First-principles data

At the DFT-PBE level, a two-dimensional crystal of ZrTe2 shows an ionization energy of 5.6 eV.
At the PBE+D3(BJ) level, In5AlP4As2 (space group Cm, no. 8) ((001) biaxial strain, ε = +1%) shows a computed smallest direct gap of 0.442 eV.
At the DFT (r2SCAN) level, CsRbMnCl4 (space group I4mm) (spins alternating (101) planes) shows a largest spin moment on one atom of 4.528 μB.
According to SevenNet-0 (machine-learned potential), FeI3O9 (space group P6_3, no. 173) (+0.8% [0001] uniaxial strain) (remark: not the ground state) has an energy relative to the unstrained cell of 0.078 meV/atom and a uniaxial stress, positive in tension of 0.185 GPa.
At the DFT-PBE level, LaScO3 (space group P3m1, no. 156) shows a computed smallest direct gap of 3.838 eV. In experiments on LaScO3 (Pnma), the band gap is 6.0 eV (onset of optical conductivity).
According to DFT-PBEsol, La2RuAlO6 (space group R-3, no. 148) (-1% [0001] uniaxial strain) has a volume of 11 Å³/atom.
According to DFT-PBEsol, alpha-NaS (space group P-62m, no. 189) has a hole mass (harmonic mean over directions) of 1.040 m_e.
According to DFT-PBEsol, L12 LaSn3 (space group Pm-3m) (+1.5% uniaxial strain along [001]) has an energy relative to the unstrained cell of 1.194 meV/atom and a uniaxial stress, positive in tension of 0.874 GPa.
At the GW (G0W0@PBE) level, Na2AuP (space group Cmcm, no. 63) (+0.5% [001] uniaxial strain) shows a computed band gap of 0.6 eV.
At the DFT (LDA) level, ThCd2 (space group P6/mmm, no. 191) shows a formation energy of -0.2 eV/atom.
According to GLLB-SC, PbSi5C6 (space group P3m1) has a mean electron effective mass of 0.42 m_e.
According to DFT-PBEsol, AlIn3O6 (space group Cm) has a volume of 12 Å³/atom.
According to DFT-PBEsol, CdZnTe2 (space group R3m) has a computed smallest direct gap of 0.743 eV.
According to DFT-PBE, Mg4Se3S (space group Pm-3m) (+2.4% shear strain between [001] and [110]) has a mean distance to the nearest neighbour of 2.719 Å, a shortest distance from Se to its first shell of neighbours of 2.719 Å and a longest distance from Se to its first shell of neighbours of 2.719 Å.
According to DFT (LDA), Y2CdSe4 (space group Fd-3m) (at 1.5 GPa) has a mean electron effective mass of 0.13 m_e.
At the DFT (r2SCAN) level, antiperovskite Sc3BIn (space group Pm-3m, no. 221) shows a density of states within about 0.2 eV of the Fermi level of 0.789 states/eV per atom, a shear modulus (Hill average) of 60.28 GPa, a Young's modulus (Hill average) of 145.5 GPa, an elastic constant C11 of 174.2 GPa, an elastic constant C12 of 36.89 GPa and an elastic constant C44 of 55.26 GPa.
According to PET-OMat-S (machine-learned potential), Cd8Se5Te3 (space group P3m1) has a volume of 32 Å³/atom.
According to PET-MAD-S 1.6 (machine-learned potential), cubic SrTiO3 (space group Pm-3m) has an energy relative to the P63/mmc structure of -41.22 meV/atom.
At the DFT (r2SCAN) level, LiAlPb2O6 (space group P4/mmm, no. 123) shows a volume of 14 Å³/atom.
At the DFT-PBEsol level, a two-dimensional crystal of Ga2Te2Se shows an ionization energy of 4.7 eV.
According to GW (G0W0@PBE), MgCd2SeTe2 (space group P3m1, no. 156) has a computed band gap of 1.6 eV.
According to MACE-MPA-0 (machine-learned potential), MgAl3 (space group Cmmm, no. 65) ((001) biaxial strain, ε = +1.5%) has a lowest optical phonon at the zone centre (negative if imaginary) of 81.89 cm⁻¹.
At the DFT-PBE level, CsCl-type RbCl ((110) biaxial strain, ε = +1%) shows a mean electron effective mass of 0.37 m_e. Measurements on unstrained RbCl (Fm-3m) find an electron mass of 1.03 m_e (polaron mass, cyclotron resonance).
At the WC level, Bi2O2S (space group I4/mmm) shows a lowest optical phonon at the zone centre (negative if imaginary) of 61.54 cm⁻¹.